optB88-vdW gives monoclinic PtS2SnTe2 (space group P2/m, no. 10) an atomic volume of 27 Å³/atom.
In the lab, Cu3Sn (Cmcm) shows a volume of 14.29 Å³/atom (293 K, diffraction). MACE-MPA-0 (machine-learned potential) predicts that Cu3Sn (space group I4/mmm) has an atomic volume of 14 Å³/atom.
DFT (r2SCAN) gives orthorhombic Ag2LaY (space group Amm2, no. 38) an atomic volume of 27 Å³/atom.
DFT (r2SCAN) gives cubic AsAuSr2 (space group Fm-3m, no. 225) an atomic volume of 28 Å³/atom.
hybrid DFT (HSE06) gives rhombohedral NaORb (space group R-3m, no. 166) an atomic volume of 23 Å³/atom.
HSE12 predicts that tetragonal Cu7Ru (space group P4/mmm, no. 123) has an atomic volume of 12 Å³/atom.
PET-MAD-S 1.6 (machine-learned potential) predicts that rhombohedral In2SSc2 (space group R-3m, no. 166) (ε_[11-20] = -1%, uniaxial) has an atomic volume of 22 Å³/atom.
DFT (r2SCAN) predicts that cubic AlCo7 (space group Fm-3m, no. 225) has an atomic volume of 11 Å³/atom.